With hybrid DFT (HSE06), we obtain for trigonal Ge2Sc2Te5 (P-3m1) a calculated band gap Eg of 1.11 eV.
With rev-vdW-DF2, we obtain for hexagonal MoReTe4 (P-6m2) (under 3 GPa) a mean atomic volume of 23.8 A^3/atom.
With DFT-PBE, we obtain for hexagonal AlInS3 (P6_3/mmc) (in the InAlSe3 lattice) a calculated band gap Eg of 0.16 eV.
Calculations on orthorhombic BaHf2O6Pb (Amm2) with DFT (r2SCAN) yield a mean atomic volume of 14.3 A^3/atom.
With HSE06@PBE, we obtain for tetragonal Ag2AlInTe4 (I-4) ((001) plane strained biaxially by +0.8%) a calculated direct band gap of 1.364 eV.
Calculations on orthorhombic Au2F5Ni (Cmcm) with PBE+U yield a heat of formation of -1.38 eV atom⁻¹.
With MACE-MPA-0 (machine-learned potential), we obtain for orthorhombic NO2SrTa (Pmc2_1) a heat of formation of -2.53 eV atom⁻¹.
Calculations on monoclinic Bi2Sb2SeTe5 (Cm) with DFT (LDA) (remark: doubtful: it includes the strain energy of another functional's geometry) yield a heat of formation of -0.12 eV atom⁻¹.
Calculations on an isolated sheet of SSeSn2 with DFT-PBEsol yield a mean 2D Young's modulus of 37.92 N/m.
With DFT (r2SCAN), we obtain for 4H-Ge (P63/mmc) (remark: doubtful) a total-energy difference E − E_P43212 of -158.2 meV atom⁻¹.
Calculations on rhombohedral Bi3SbSe3Te3 (R3m) (shear strain of +1.5% between the [11-20] and [1-100] directions) with PET-MAD-S 1.6+D3(BJ) (machine-learned potential) yield an E_strain of 0.520 meV atom⁻¹ and a shear stress σs of 0.355 GPa.
Calculations on trigonal AlBCTe (P3m1) with rVV10 yield a heat of formation of 0.45 eV atom⁻¹.
Calculations on Hf3ZrC2N2 (C2/m) (+2.4% biaxial strain in the (001) plane, other dimensions held) with DFT-PBE yield a DOS within ~0.2 eV of EF of 0.246 states/eV per atom and a mean in-plane stress σ∥ (positive = tensile) of 12.98 GPa.
With DFT (r2SCAN), we obtain for rock-salt calcium sulfide ((001) plane strained biaxially by +1.5%) (remark: doubtful) a CBM effective mass of 0.44 m0.
Calculations on orthorhombic Nb2Ta (Fmmm) ((001) plane strained biaxially by -0.8%) with DFT (LDA) yield a DOS within ~0.2 eV of EF of 1.469 states/eV per atom and an average Fermi velocity of 4.654 10⁵ m/s.
Calculations on trigonal AlCNbTi (P-3m1) (+2.4% [1-100] uniaxial strain) with PET-OMat-S (machine-learned potential) yield an E_strain of 6.365 meV atom⁻¹ and a uniaxial stress (tension positive) of 5.803 GPa.
With DFT (r2SCAN), we obtain for CrNbO4 (Cmcm) (on the lattice of CrVO4) a CBM effective mass of 0.82 m0.
With DFT-PBE, we obtain for tetragonal CaLiMg2 (P4/mmm) ((001) plane strained biaxially by +2.4%) a unit-cell edge length a of 3.702 angstrom, a c of 7.778 angstrom, a D_calc of 1.490 g/cm3, a mean nearest-neighbor separation of 3.170 angstrom, a shortest bond length from Ca to its first coordination sphere of 3.478 angstrom and a longest Ca–neighbour distance in the first coordination sphere of 3.889 angstrom.
With DFT (r2SCAN), we obtain for tetragonal NSiTi (I4_1md) ((001) plane strained biaxially by -0.8%) (remark: doubtful) an E_strain of 1.466 meV atom⁻¹ and a mean in-plane stress σ∥ (positive = tensile) of -2.481 GPa.
With DFT (r2SCAN), we obtain for orthorhombic Al2As2BiIn2Sb (Pmm2) (-3% [010] uniaxial strain) an E_strain of 6.439 meV atom⁻¹ and a uniaxial stress (tension positive) of -2.379 GPa.
Calculations on trigonal Mg2S3SeZn2 (P3m1) ((0001) plane strained biaxially by -0.8%) with DFT-PBEsol yield a calculated direct band gap of 1.811 eV.
With DFT-PBEsol, we obtain for trigonal AsIn2P (P3m1) (-1% [0001] uniaxial strain) a lowest zone-centre optic mode frequency (negative when imaginary) of 42.89 1/cm.
With DFT-PBEsol, we obtain for cubic strontium fluoride (Fm-3m) ((001) plane strained biaxially by -0.75%) a mean atomic volume of 15.8 A^3/atom. Experiment gives unstrained SrF2 (Fm-3m) a volume of 15.54 Å³/atom (diffraction).
Calculations on tetragonal O6PbSrTi2 (P4mm) with HSE03 yield a calculated band gap Eg of 3.03 eV. In experiments on Pb0.5Sr0.5TiO3 (alloy), the optical gap is 3.55 eV (film).